RhI3 (C2/m): calculated and measured properties

### Formation energy
| source | value | notes |
|---|---|---|
| r²SCAN+rVV10 | -0.356 eV/atom | calculated |
| r²SCAN+D4 | -0.35 eV/atom | calculated |
| experiment | -40 kcal/mol, or -0.434 eV/atom | formation enthalpy, 298 K |

### Band gap
| source | value | notes |
|---|---|---|
| r²SCAN+D4 | 1.18 eV | calculated |
| DD-RSH-CAM with spin-orbit coupling | 1.86 eV | calculated |
| HSE06 hybrid DFT | 1.90 eV | calculated |
| r²SCAN+rVV10 | 1.15 eV | calculated |
| experiment | 1.2 eV | optical gap, powder |

### Density
| source | value | notes |
|---|---|---|
| r²SCAN+rVV10 | 6.17 g/cm³ | calculated |
| r²SCAN+D4 | 6.06 g/cm³ | calculated |
| experiment | 6.4 g/cm³ | monoclinic, 298 K |